With PBE+D3, we obtain for a FeB-type LaSi(0 0 1) slab (11.9 Å thin film) a calculated energy band gap of 0.00 eV. In the lab, bulk LaSi (Pnma) shows a band gap of 0 eV (metallic, no gap).
Calculations on an atomically thin sheet of 2H-PbI2 [P-3m1] (1-layer) with PBE+D3(BJ) yield a calculated energy band gap of 2.59 eV. When bulk PbI2 (P-3m1) is measured, the band gap is 2.3 eV.
Calculations on a SnGeSi4(11-20) slab [P3m1] (4.0 Å slab, dangling bonds saturated with H) with HSE06@PBE yield a calculated energy band gap of 2.70 eV.
Calculations on an atomically thin sheet of WSSe [P-3m1] (3-layer-thick film) with HSE06@PBE yield a calculated energy band gap of 1.51 eV. Experiment gives WSSe (P3m1) an optical gap of 1.9 eV (film, 1 layer, 0 K, photoluminescence).
Calculations on Al2B2PN3 [Pm] with PBE+D3(BJ) yield a calculated energy band gap of 0.00 eV.
With HSE06@PBE, we obtain for a GaBP2(11-20) slab [R3m] (7.0 Å thin film) a calculated energy band gap of 1.45 eV.
With PBEsol, we obtain for a Cd2Be2S3Te(11-20) slab [P3m1] (9.8 Å thin film) a calculated energy band gap of 1.36 eV.
Calculations on PbSnBr6 [R3] with PBE+D3(BJ) yield a calculated energy band gap of 1.58 eV.
With HSE06@PBE, we obtain for BaTa2O6 [Pbam] a calculated energy band gap of 4.72 eV. Measurements on BaTa2O6 (orthorhombic) find a band gap of 4.1 eV.
With HSEsol, we obtain for an ordered Hg0.5Zn0.5S(11-20) slab [P3m1] (3.9 Å thin film) a calculated energy band gap of 3.23 eV.
With r2SCAN, we obtain for orthorhombic perovskite CaHfS3 a calculated energy band gap of 0.87 eV.
With PBE0, we obtain for CsTlMg2Cl6 [P-6m2] a calculated energy band gap of 6.55 eV.
With HSE06@PBE, we obtain for an α-cristobalite-like CO2(1 0 0) slab (4.1 Å thin film) a calculated energy band gap of 6.93 eV.
With PBE+D3(BJ), we obtain for a PbSiGe2(11-20) slab [R3m] (6.2 Å thin film) a calculated energy band gap of 0.00 eV.
Calculations on K3B2Ta3O12 [P-62m] with mBJ yield a calculated energy band gap of 4.11 eV. Measurements on K3B2Ta3O12 (P-62m) find a band gap of 4.0 eV (tungsten bronze).
Calculations on an ordered HgSe0.4Te0.6(1 0 0) slab [C2] (5.1 Å thin film) with revPBE (remark: doubtful: the cells may differ in a second way, such as a distortion that only some of them made, so their differences needn't come from the stated change) yield a calculated energy band gap of 1.58 eV.
Calculations on a wurtzite HgTe(11-20) slab (11.5 Å thin film) with PBE yield a calculated energy band gap of 0.63 eV. In the lab, bulk HgTe (zincblende, F-43m) shows a band gap of 0.0 eV (298 K, zero-gap, direct).
With r2SCAN, we obtain for a sheet of Y2C2IBr a calculated energy band gap of 0.00 eV.
With PBEsol, we obtain for a CsCl-type VFe(1 1 0) slab (16.1 Å thin film) a calculated energy band gap of 0.00 eV.
Calculations on a MgInAlO4(11-20) slab [R3m] (6.6 Å thin film) with PBE yield a calculated energy band gap of 1.95 eV.
With vdW-DF2, we obtain for an atomically thin sheet of TiS2 [P-3m1] (1-layer) a calculated energy band gap of 0.00 eV. Experimentally, TiS2 (P-3m1) has a band gap of 1.0 eV (film, 1 layer, ARPES).
Calculations on a thin (110)-oriented layer of InAs (roughly 9 Å in thickness, outermost As sites occupied by N) with PBE+D3(BJ) yield a calculated energy band gap of 0.17 eV.
With r2SCAN, we obtain for TiSe [P63/mmc] a calculated energy band gap of 0.00 eV.
Calculations on the (1 0 0) facet of cotunnite (PbCl2) [Pnma] (15.1 Å thin film) with PBEsol yield a calculated energy band gap of 2.83 eV. Experiment gives PbCl2 (Pnma) a band gap of 4.86 eV (probably a direct gap, at an unstated temperature, from optical spectra, on microcrystals embedded in NaCl).
With HSEsol, we obtain for a TiWO5(1 0 0) slab [Pmn21] (7.6 Å thin film) a calculated energy band gap of 3.53 eV.
With PBEsol, we obtain for a 3C-SiC(1 1 0) slab (6.2 Å slab, dangling bonds saturated with H) a calculated energy band gap of 2.44 eV. Experiment gives bulk SiC (3C, F-43m) a band gap of 2.4 eV (indirect, low temperature).
Calculations on Zn4Si3GeN8 [P1] with LDA yield a calculated energy band gap of 3.30 eV.
With rev-vdW-DF2, we obtain for Hf2SiGeTe8 [Cm] a calculated energy band gap of 0.27 eV.
With HSE06@PBE, we obtain for an atomically thin sheet of Sb2Se3 [Pnma] (2-layer-thick film) a calculated energy band gap of 1.22 eV. In the lab, bulk Sb2Se3 (orthorhombic, Pnma) shows a band gap of 1.2 eV.
Calculations on the (100) surface of CuSe2 [Pnnm] (15.0 Å film) with PBEsol yield a calculated energy band gap of 0.00 eV. In experiments on bulk CuSe2 (Pa-3), the band gap is 0 eV (a metal, no gap).
Calculations on an ordered Sn0.5Si0.5O2(1 0 0) slab [P-421m] (6.8 Å thin film) with HSE06@PBE yield a calculated energy band gap of 3.70 eV.
With optB88-vdW, we obtain for RuNi3 [Pmmn] a calculated energy band gap of 0.00 eV.